DFT results

Crystal & Space group & Case & Method & Volume [Å³ per atom] & measured \\
\hline
cubic Sr$_2$AuCu & Fm$\bar{3}$m & - & r2SCAN & 27.0 & - \\
tetragonal ordered YSc$_{0.5}$In$_{0.5}$N$_2$ & P4/mmm & -1.5% biaxial strain in the (001) plane & BEEF-vdW & 13.5 & - \\
zinc-blende gallium mononitride & F$\bar{4}$3m & - & PET-OMAD-S (machine-learned potential) & 11.4 & GaN (P63mc): volume 11.52 Å³/atom (diffraction) \\
rhombohedral ordered W$_{0.4}$Mo$_{0.6}$ & R$\bar{3}$m & - & PET-OMat-S (machine-learned potential) & 15.9 & - \\
orthorhombic Al$_5$Si & Cmmm & - & PET-MAD-S 1.6 (machine-learned potential) & 15.6 & - \\
orthorhombic Sn$_2$Si$_2$CGe$_3$ & Amm2 & - & PBEsol & 21.7 & - \\
tetragonal titanium disulphide & P4$_2$/mnm & at 6 GPa & GFN1-xTB (tight binding) & 17.1 & TiS2 (C2/m) at ambient pressure: volume 39.12 Å³/atom (diffraction) \\
orthorhombic ordered Sr$_{0.5}$Ca$_{1.5}$As & Immm & - & PBEsol & 27.6 & - \\
orthorhombic Nb$_4$Mo$_3$Pt & Pmmm & +4.5% biaxial strain in the (001) plane & r2SCAN & 17.4 & - \\
trigonal AuAg$_4$In & P3m1 & - & PET-OMAD-S (machine-learned potential) & 17.6 & - \\
hexagonal Ta$_2$WReP$_4$ & P$\bar{6}$m2 & - & PBEsol & 14.7 & - \\
trigonal ordered ScTlS$_{0.5}$Se$_{1.5}$ & P3m1 & - & LDA & 23.2 & - \\